First-principles data

phenacite-type trigermanium tetranitride by vdW-DF2 => lattice constant a 8.272 Å, lattice constant c 3.176 Å; vs observed: a = 8.028, c = 3.077 Å (β)
NaCl-type strontium monotelluride by DFT (r2SCAN) => lattice constant a 6.707 Å; vs observed: a = 6.659 Å (powder, X-ray diffraction)
SrCd2Sb2 in P-3m1 by hybrid DFT (HSE06) => lattice constant a 4.753 Å, lattice constant c 7.871 Å; vs observed: a = 4.709, c = 7.822 Å (diffraction)
B3 aluminum monophosphide by LAK => lattice constant a 5.499 Å; vs observed: a = 5.463 Å (zincblende, 300 K)
zircon-type erbium vanadate by optB86b-vdW => lattice constant a 7.079 Å, lattice constant c 6.245 Å; vs observed: a = 7.06, c = 6.24 Å (ZrSiO4 type)
CaI2 in P-3m1 by rev-vdW-DF2 => lattice constant a 4.457 Å, lattice constant c 6.957 Å; vs observed: a = 4.489, c = 6.974 Å
CsMnBr₃ (caesium manganese bromide) in P6₃/mmc by PBE+U => lattice constant a 7.852 Å, lattice constant c 6.665 Å; vs observed: a = 7.618 Å (CsNiCl3 type)
K₄Ge(P₂S₆)₂ in C2/c by SCAN => lattice constant a 12.212 Å, lattice constant b 7.877 Å, lattice constant c 23.310 Å, cell angle β 100.27 degrees